Computed values

[G0W0 with spin-orbit coupling] Tl2CN2 in No. 2: calculated bandgap = 2.5 eV
[r2SCAN+rVV10] Rb3Te2S in No. 189: magnetic moment per atom = 0.0 μB per atom
[HSE06+D3] defect chalcopyrite CdGa2Te4: magnetic moment per atom = 0.0 μB per atom
[r²SCAN] Mn2RhC in No. 194: theoretical density = 8.32 g/cm³, energy relative to competing phases = 174 meV/atom, cohesive energy = 5.00 eV per atom, N(E_F) = 0.53 per eV per atom
[r²SCAN] Sr4Mo3O10 in No. 139: largest atom-resolved magnetic moment = 0.81 μB, μ_0M_s = 0.00 T, magnitude of the spin polarisation of the Fermi-level density of states = 0.00 %
[r2SCAN+rVV10] KInTe2 in I4/mcm: magnetic moment per atom = 0.0 μB per atom
[HSE06] Sr(N3)2 in No. 70: calculated minimum vertical gap between the valence and conduction bands = 5.00 eV, theoretical density = 2.67 g/cm³, energy relative to competing phases = 103 meV/atom; vs lab value: density 2.73 g/cm³
[r²SCAN] Th2Si3 (015) surface in No. 44: surface formation energy = 1.1 J/m^2
[PBEsol+U+V (U and V by linear response)] Sr4Cr3O9 in No. 5, element: Cr: maximum local magnetic moment (PBEsol+U+V) = 2.41 μB
[SCAN] MgTiN2 in R-3m: magnetic moment per atom = 0.0 μB per atom
[r2SCAN+U+rVV10] Cu6Mn9O20 in No. 8: largest atom-resolved magnetic moment = 3.96 μB, μ_0M_s = 0.93 T, magnitude of the spin polarisation of the Fermi-level density of states = 100 %, ferromagnetic stabilization energy relative to the lowest competing magnetic order = -32 meV per magnetic atom
[r²SCAN] BaTaO3 in No. 221: K_0 = 196 GPa
[r²SCAN] Tm4Ni2C5 in No. 25: ΔE_f = -0.5 eV per atom
[HSE06] Cu3SbTe4 in No. 121: B (HSE06) = 50 GPa, modulus of rigidity from HSE06 = 23 GPa, Young's modulus calculated with HSE06 = 60 GPa
[r²SCAN] GdFeO3-type LaTiO3: shear elastic modulus = 73 GPa, E = 191 GPa
[r2SCAN+rVV10] HgCd2Te2S in No. 36: magnetic moment per atom = 0.0 μB per atom
[r²SCAN] NdCo12B6 in R-3m (remark: 4f moments left out): magnetic moment per atom = 0.5 μB per atom; vs lab value: saturation moment per atom 0.316 μB (SrNi12B6 type, 77 K)
[r²SCAN] BaMg3TiN4 in No. 2: V/N = 14 Å^3/atom
[r²SCAN] Sc3IrC4 (111) surface in No. 12: surface formation energy = 2.1 J/m^2
[r²SCAN] YNb2O5N in No. 14: K_0 = 165 GPa
[r2SCAN+rVV10] Cd2ZnTe2Se in No. 36: theoretical density = 5.74 g/cm³, energy relative to competing phases = 30 meV/atom, cohesive energy = 2.60 eV per atom
[HSE06] LiBH3 in No. 14: calculated bandgap = 6.4 eV
[Slack's formula on rev-vdW-DF2's elastic constants] orthorhombic SiS2: Slack-model lattice thermal conductivity κ_L at room temperature = 0.3 W/(m·K)
[r²SCAN] PbRuF6 in No. 2: V/N = 16 Å^3/atom
[r²SCAN] Co4Ni3 in I4/mmm: ΔE_f = 0.0 eV per atom
[r²SCAN] ZrWMo in No. 74: magnetic moment per atom = 0.0 μB per atom
[G0W0@HSE06 with spin-orbit coupling] 1T-ZrSe2: E_inv (G0W0, negative for inverted bands) = 2.05 eV, energy margin of the class assignment at the G0W0 level = 2.05 eV
[r²SCAN] Ba3Ca2Si2N6 in No. 15: K_0 = 83 GPa
[r²SCAN] Pd2MnIn in Fm-3m: K_0 = 137 GPa
[r²SCAN] Fe3Pt in No. 225: V/N = 13 Å^3/atom; vs lab value: Fe3Pt (Pm-3m): volume 12.97 Å³/atom (diffraction)
[DD-RSH-CAM] Sc2TiO5 in Cmc21: calculated DD-RSH-CAM direct–fundamental gap difference E_g,dir − E_g = 0.05 eV
[r²SCAN] Cs2O2 in No. 71: theoretical density = 4.70 g/cm³, energy relative to competing phases = -81 meV/atom, cohesive energy = 2.91 eV per atom; vs lab value: density 4.74 g/cm³ (powder, X-ray density)